Calculated properties

We ran HSE06@PBE on rock-salt MgS (Fm-3m) (+3% biaxial strain in the (001) plane) and found that its computed lowest direct bandgap is 4.324 eV. When AlBNAs (R3m, rhombohedral) is calculated with PBEsol, the computed lowest direct bandgap is 0.567 eV. We ran mBJ on ordered Ge0.125Si0.875 (R3m, rhombohedral) (-4.5% biaxial strain parallel to (0001)) and found that its computed lowest direct bandgap is 1.945 eV. We ran HSE06@PBE on SiGe (Cm) and found that its computed lowest direct bandgap is 1.389 eV. We ran r²SCAN on K6Si2O7 (P21/c) (+1.5% biaxial strain in the (100) plane) and found that its computed lowest direct bandgap is 4.171 eV. When orthorhombic InS (Pnnm) is calculated with HSE06@PBE, the computed lowest direct bandgap is 2.286 eV. As measured, it has a smallest direct gap of 2.58 eV (orthorhombic, single crystal, 10 K, optical absorption). When Al3B5As8 (Pmm2) is calculated with HSE06, the computed lowest direct bandgap is 1.446 eV. When rock-salt LiI (pressurized to 1 GPa) is calculated with GW (G₀W₀@PBE), the computed lowest direct bandgap is 6.117 eV. Measurements on LiI (Fm-3m) at ambient pressure find a band gap of 5.9 eV.